Simulation summary

## Rb2PtH6 (space group Fm-3m), fixed Cs2PtH6 cell
vdW-DF results
calculated electronic band gap: 4.29 eV

## rubidium aluminate (RbAlO2) (space group Fd-3m)
HSE06 results
calculated electronic band gap: 5.07 eV

## SnCdSSe (space group R3m)
HSE06@PBE results
calculated electronic band gap: 1.05 eV

## GeSi6C7 (space group R3m), under an applied pressure of 1.5 GPa
vdW-DF-cx results
calculated electronic band gap: 0.00 eV

## LaGa2 (space group P6/mmm), fixed LaCu2 cell
LDA results
calculated electronic band gap: 0.00 eV

## AlB2N3 (space group Amm2), under an applied pressure of 2 GPa
rev-vdW-DF2 results
calculated electronic band gap: 3.16 eV

## ilmenite-type LiNbO3 (space group R-3)
HSE06@PBE results
calculated electronic band gap: 5.88 eV
experiment: LiNbO3 (R3c): band gap = 3.88 eV (UV absorption edge)

## Li3SeS2 (space group P4/mmm), under an applied pressure of 15 GPa
revPBE+D3(BJ) results
calculated electronic band gap: 0.00 eV